{"compound": "Al2CoPt", "space_group": "P4/mmm", "method": "PBEsol", "formation energy [eV per atom]": -0.8}
{"compound": "WMoTe4", "space_group": "P-6m2", "method": "rev-vdW-DF2", "formation energy [eV per atom]": -0.1}
{"compound": "Hf2CaSrO6", "space_group": "Fm-3m", "method": "PBEsol", "formation energy [eV per atom]": -3.3}
{"compound": "MnCuSb", "space_group": "I-4m2", "method": "PBE", "remark": "doubtful: it includes the strain energy of another functional's geometry", "formation energy [eV per atom]": 0.1}
{"compound": "TiCuKN2", "space_group": "P-4m2", "method": "PBEsol", "formation energy [eV per atom]": -0.7}
{"compound": "Ti2CaPbO6", "space_group": "R3m", "method": "PBEsol", "formation energy [eV per atom]": -2.8}
{"compound": "GaB5N3P3", "space_group": "P3m1", "method": "rev-vdW-DF2", "formation energy [eV per atom]": 0.3}
{"compound": "SnC5", "space_group": "P3m1", "method": "rSCAN", "remark": "doubtful: it includes the strain energy of another functional's geometry", "formation energy [eV per atom]": 1.2}
{"compound": "WSiC2", "space_group": "P-4m2", "method": "rVV10", "remark": "doubtful: it includes the strain energy of another functional's geometry", "formation energy [eV per atom]": 0.5}
{"compound": "Hg4CdS5", "space_group": "I-4m2", "method": "MACE-MPA-0 (machine-learned potential)", "formation energy [eV per atom]": -0.2}
{"compound": "TaP4", "space_group": "P4/mmm", "method": "PBEsol", "formation energy [eV per atom]": -0.3}
{"compound": "ScYN2", "space_group": "Cm", "method": "PBEsol", "formation energy [eV per atom]": -1.9}
{"compound": "27R-SiC", "space_group": "R3m", "method": "PBEsol", "formation energy [eV per atom]": -0.3, "measured": "SiC (β, cubic, F-43m): formation enthalpy = -65.3 kJ/mol (298 K)"}
{"compound": "InCoTeSe", "space_group": "P3m1", "method": "PBEsol", "formation energy [eV per atom]": -0.1}
{"compound": "In4SbP3", "space_group": "P-43m", "method": "LDA", "formation energy [eV per atom]": -0.1}
{"compound": "Nb3Ta2C2N3", "space_group": "Amm2", "method": "PET-MAD-S 1.6 (machine-learned potential)", "formation energy [eV per atom]": -1.0}
{"compound": "AlGaS3", "space_group": "R-3", "method": "r²SCAN", "remark": "doubtful: it includes the strain energy of another functional's geometry", "formation energy [eV per atom]": -0.9}
{"compound": "rhombohedral NbKO3", "method": "PBEsol", "formation energy [eV per atom]": -2.6, "measured": "NbKO3 (orthorhombic perovskite, Amm2): formation enthalpy = -2.769 eV/atom (powder, 298 K, oxide melt solution calorimetry with thermochemical cycle)"}
{"compound": "CdP2SnS6", "space_group": "R-3", "system": "ordered R-3 structure with 100% unlike-atom pairs", "method": "rev-vdW-DF2", "formation energy [eV per atom]": -0.5}
{"compound": "Ge15C", "space_group": "Amm2", "method": "SevenNet-0 (machine-learned potential)", "formation energy [eV per atom]": 0.1}
{"compound": "TiHf3O8", "space_group": "C222", "method": "PBE", "formation energy [eV per atom]": -3.4}
{"compound": "η2-CuAl", "system": "relaxed from C2/m", "method": "PBE+D3", "remark": "doubtful: it includes the strain energy of another functional's geometry", "formation energy [eV per atom]": -0.2, "measured": "formation enthalpy = -39.9 kJ/mol, or -0.207 eV/atom (η2)"}
{"compound": "LaCd2", "space_group": "P6/mmm", "method": "r²SCAN", "formation energy [eV per atom]": -0.4}
{"compound": "Zr2LaKO6", "space_group": "Amm2", "method": "SevenNet-l3i5+D3(BJ) (machine-learned potential)", "formation energy [eV per atom]": -3.2}
{"compound": "Ru8SiGe3", "space_group": "P-6m2", "method": "r²SCAN", "remark": "doubtful: it includes the strain energy of another functional's geometry", "formation energy [eV per atom]": 0.0}
{"compound": "Al2Ga3As2Sb3", "space_group": "Imm2", "method": "r²SCAN", "remark": "doubtful: it includes the strain energy of another functional's geometry", "formation energy [eV per atom]": -0.3}
{"compound": "Zr3Hf2N5", "space_group": "R-3m", "method": "PBE", "formation energy [eV per atom]": -1.7}
{"compound": "Al2Na2SiGe", "space_group": "P4mm", "method": "PET-OMat-S (machine-learned potential)", "formation energy [eV per atom]": -0.2}
{"compound": "Ti2SrPbO6", "space_group": "P4/mmm", "method": "PBEsol", "remark": "doubtful: it includes the strain energy of another functional's geometry", "formation energy [eV per atom]": -2.8}
{"compound": "GeSiO4", "space_group": "Cm", "system": "ordered Cm structure with 25% unlike-atom pairs", "method": "LDA", "remark": "doubtful: it includes the strain energy of another functional's geometry", "formation energy [eV per atom]": -2.4}
{"compound": "Mn2CaPAs", "space_group": "I4mm", "method": "TPSS", "remark": "doubtful: it includes the strain energy of another functional's geometry", "formation energy [eV per atom]": -0.7}
{"compound": "MoZr2HfB8", "space_group": "Pmmm", "method": "AM05", "remark": "doubtful: it includes the strain energy of another functional's geometry", "formation energy [eV per atom]": -1.0}